First-principles data

According to HSE06@PBE, ordered In0.5Ga0.5N (11-20) [R3m, No. 160] (10.2 Å film) has a theoretical band-gap energy of 1.4 eV. As measured, In0.5Ga0.5N (alloy, wurtzite, P63mc) has a band gap of 1.75 eV (film, 295 K, optical absorption).